DFT results

rVV10 run on W5S6Se4 (Cm) finished: volume = 19.8 Å³ per atom
Stillinger-Weber (force field) run on trigonal zinc monoselenide (ZnSe) (#156) finished: volume = 22.8 Å³ per atom [experiment: ZnSe (F-43m): volume = 22.55 Å³/atom (diffraction)]
optB88-vdW run on tetragonal FeCo2Sn4 (#139) finished: volume = 17.8 Å³ per atom
MACE-MPA-0+D3(BJ) (machine-learned potential) run on trigonal Sr2CdI6 (#162), at 1.5 GPa finished: volume = 38.6 Å³ per atom